CaMg2Pd3 in P4/mmm (in the unit cell of CaMg2Ag3) was studied in MACE-MPA-0 (machine-learned potential), where its lowest zone-center optical phonon frequency (negative if imaginary) equals 50.45 cm-1. Cd5SSe2Te2 in I4mm was studied in HSE06, where its average DOS within approximately ±0.2 eV of the Fermi level equals 0.089 states/eV per atom. Within PBEsol, Li2Ga2S3Se in C2 ([001]–[010] shear strain: +6.75%) is found to have a low-frequency dielectric constant of 8.2. Within PBEsol, LaYBi2 in R-3m (-0.5% biaxial strain in the (10-10) plane) is found to have an average DOS within approximately ±0.2 eV of the Fermi level of 0.164 states/eV per atom, a Fermi-surface average of vF of 6.085 10⁵ m/s, an E_strain of 0.435 meV/atom and a direction-averaged in-plane stress σip (positive for tension) of -0.429 GPa. MoPtGe in P21/m was studied in r2SCAN, where its average volume per atom equals 15.4 A^3/atom. Within MS-B86bl, BaPbHf2O6 in Imm2 is found to have a conduction-band effective mass of 0.42 mₑ. Ga4AlP5 in Imm2 was studied in LDA, where its hole effective mass (harmonic mean over directions) equals 0.227 mₑ. MoRh2Zn in P4/mmm was studied in PBEsol, where its average DOS within approximately ±0.2 eV of the Fermi level equals 0.572 states/eV per atom, its Fermi-surface average of vF equals 5.699 10⁵ m/s, its isotropic shear modulus μ (Hill approximation) equals 117.1 GPa, its Hill-averaged Young's modulus equals 301.6 GPa, its single-crystal elastic constant C11 equals 431.3 GPa and its single-crystal elastic constant C12 equals 119.5 GPa. Y4AsP2Se in P2/m (-0.75% biaxial strain parallel to (001)) was studied in HSE06, where its average DOS within approximately ±0.2 eV of the Fermi level equals 0.195 states/eV per atom, its E_strain equals 1.407 meV/atom and its direction-averaged in-plane stress σip (positive for tension) equals -1.275 GPa. Within HSEsol+SOC, SrMgAu2Al2 in P-3m1 is found to have a calculated bandgap of 0.00 eV. Experiment gives Rh (Fm-3m) at ambient pressure a volume of 13.75 Å³/atom (diffraction). Within LDA, hexagonal close-packed elemental rhodium (pressurized to 12 GPa) is found to have an average volume per atom of 12.8 A^3/atom. Within vdW-DF-C09, ScAg2Si2 in I4/mmm is found to have a formation energy from the elements of -0.28 eV/atom. TaTiRu3Co3 in P4mm was studied in r2SCAN, where its average DOS within approximately ±0.2 eV of the Fermi level equals 1.099 states/eV per atom. Within PET-OMAD-S (machine-learned potential), Zr2InN in R-3m is found to have an incompressibility of 127 GPa. AgCu2 in P63/mmc was studied in PBEsol, where its incompressibility equals 145 GPa. InAuSb2 in Pmm2 was studied in LDA (remark: doubtful: the cells may differ in a second way, such as a distortion that only some of them made, so their differences needn't come from the stated change; without LO-TO splitting), where its highest-frequency Γ mode without LO–TO splitting equals 163 cm-1.